Simulation summary

Formula	Symmetry	System	Functional	Remark	Result	observed
rhombohedral CsNa2Bi	R-3m	-	PBEsol	-	compression modulus 9 GPa	-
orthorhombic TaMoCo2	Pmmm	-	HSE06	doubtful: it includes the strain energy of another functional's geometry	enthalpy of formation 0.36 eV per atom	-
cubic MoVW2	F-43m	-	r2SCAN	-	calculated Eg 0.00 eV	-
tetragonal Ir2CoAl3	P4/mmm	-	PBEsol+DMFT	-	maximum dynamically screened moment of a d shell in the paramagnetic state 0.256 μ_B; maximum instantaneous local moment of a d shell 1.353 μ_B; quasiparticle mass renormalisation 1.441	-
tetragonal Ti4CoAg	P4/mmm	-	EAM (force field)	doubtful: it relaxed to a cell whose proportions differ from the given one's by over 8%	elastic stiffness c44 62.41 GPa; Poisson's ratio (Hill) 0.352; longitudinal wave velocity of the polycrystalline aggregate 5.103 km s⁻¹; vt (polycrystal) 2.437 km s⁻¹; Debye temperature ΘD from the average sound velocity 319.7 K	-
monoclinic SeOF2 (selenium oxydifluoride)	P21/m	-	PBEsol+D3	doubtful: it relaxed to a cell whose proportions differ from the given one's by over 8%	cell volume per atom 13.4 A^3/atom	SeOF2 (Pca21): volume = 16.44 Å³/atom (diffraction)
LiLaS2	R-3m	-	PBEsol	-	lowest zone-center optical phonon frequency (negative if imaginary) 137.3 cm^-1	-
alpha-tellurium dioxide	P41212	+2.4% uniaxial strain along [100], other dimensions held	HSE06	-	calculated lowest direct bandgap 4.173 eV	unstrained TeO2 (alpha-TeO2 (paratellurite), P41212): smallest direct gap = 3.79 eV (powder, diffuse reflectance spectroscopy)
tetragonal TiWGe	P4/nmm	-	PET-OMAD-S (machine-learned potential)	-	enthalpy of formation -0.10 eV per atom	-
tetragonal BaAlAu2Zn	I-4m2	-	LDA	-	density of states N(E) averaged over approximately EF ± 0.2 eV 0.518 states/eV per atom	-
rhombohedral ordered In0.6Ga0.4As0.2Sb0.8	R3m	-	TPSS	doubtful: it includes the strain energy of another functional's geometry	enthalpy of formation -0.10 eV per atom	-
BaSrNb2O6	Fm-3m	-	PBEsol	-	enthalpy of formation -2.95 eV per atom	-
monoclinic ordered Al0.5In0.5P0.25As0.75	C2/m	+3.6% biaxial strain in the (001) plane, other dimensions held	HSE06	-	calculated Eg 0.00 eV	-
trigonal ordered AgIn0.5Ga0.5O2	P-3m1	-	MACE-MPA-0+D3(BJ) (machine-learned potential)	without LO-TO splitting	ω_max(Γ) 611 cm^-1	-
CdAlInS4	I-4	-	PET-OMat-S (machine-learned potential)	-	compression modulus 13 GPa	-
trigonal Pb2CdS2Se	P-3m1	at 3 GPa	PBEsol	-	cell volume per atom 23.4 A^3/atom	-
orthorhombic ordered Mg0.5Zn0.5S0.75Te0.25	Amm2	-	r2SCAN+D3(BJ)	-	cell volume per atom 23.0 A^3/atom	-
LiBiTi2O6	P4mm	-	r2SCAN+D3(BJ)-ATM	-	static k value 36.8	-
MgLaPd2	R-3m	-	MACE-MPA-0 (machine-learned potential)	-	cell volume per atom 22.2 A^3/atom	-
cubic Ti4BN3	Pm-3m	-	PET-OMAD-S (machine-learned potential)	-	cell volume per atom 9.7 A^3/atom	-
Heusler ScAg2In	-	-	HSE06	-	density of states N(E) averaged over approximately EF ± 0.2 eV 0.300 states/eV per atom; mean Fermi velocity ⟨vF⟩ 7.603 10⁵ m/s	-
orthorhombic AlBNP	Pmc21	+3% biaxial strain in the (001) plane, other dimensions held	HSE06	-	calculated lowest direct bandgap 1.514 eV	-
BaYTe2F	P4/mmm	on the lattice of BaYSe2F	HSE06	-	calculated lowest direct bandgap 1.525 eV	-
VZnAl2	I-4m2	-	HISS	-	elastic stiffness c13 55.40 GPa; elastic stiffness c33 259.0 GPa; elastic stiffness c44 93.55 GPa; Poisson's ratio (Hill) 0.253; longitudinal wave velocity of the polycrystalline aggregate 6.838 km s⁻¹; vt (polycrystal) 3.933 km s⁻¹	-